C54 TiSi2 | PET-OMat-S (machine-learned potential) | shear modulus (Hill average) 104.4 GPa | Young's modulus (Hill average) 248.8 GPa | Poisson's ratio (Hill average) 0.192 | longitudinal speed of sound in a polycrystal 8.198 km/s | transverse speed of sound in a polycrystal 5.063 km/s | elastic Debye temperature 687.5 K; vs expt.: shear modulus = 115 GPa, Young's modulus = 270 GPa (orthorhombic), Poisson's ratio = 0.24, longitudinal speed of sound = 8.63 km/s (at room temperature, from the elastic constants, on a single crystal), transverse speed of sound = 5.34 km/s (at room temperature, from the elastic constants, on a single crystal), Debye temperature = 662 K (single crystal, calorimetric, T^3 term of the specific heat)
HfTiW4N2 [P21/m], 2 + 2 superlattice | MACE-MPA-0 (machine-learned potential) | shear modulus (Hill average) 118.8 GPa | Young's modulus (Hill average) 312.1 GPa | Poisson's ratio (Hill average) 0.313 | longitudinal speed of sound in a polycrystal 5.345 km/s | transverse speed of sound in a polycrystal 2.788 km/s | elastic Debye temperature 390.6 K
Ba2CaIn2Sb4 [C2/m] | MACE-MPA-0 (machine-learned potential) | shear modulus (Hill average) 12.00 GPa | Young's modulus (Hill average) 31.57 GPa | Poisson's ratio (Hill average) 0.315 | longitudinal speed of sound in a polycrystal 2.845 km/s | transverse speed of sound in a polycrystal 1.478 km/s | elastic Debye temperature 151.1 K
YInAl2 [P4/mmm] | PET-OMat-S (machine-learned potential) | shear modulus (Hill average) 39.57 GPa | Young's modulus (Hill average) 98.25 GPa | elastic constant C11 105.2 GPa | elastic constant C12 50.68 GPa | elastic constant C13 33.84 GPa | elastic constant C33 122.9 GPa